First-principles data

## rock-salt lithium fluoride
GW (G0W0 from PBE) results
calculated bandgap: 13.52 eV
measured: band gap 13.7 eV (single crystal, optical absorption)

## Ba3B2As4 (space group P212121), at 2 GPa
LDA results
calculated bandgap: 1.04 eV

## ceria (ceric oxide) (space group No. 225)
HSE results
calculated bandgap: 3.71 eV
measured: band gap 3.2 eV (cubic)

## MgGeN2 (space group R3m)
GW (G0W0 from PBE) results
calculated bandgap: 1.34 eV
measured: MgGeN2 (Pna21): band gap 4.28 eV (film, optical transmittance)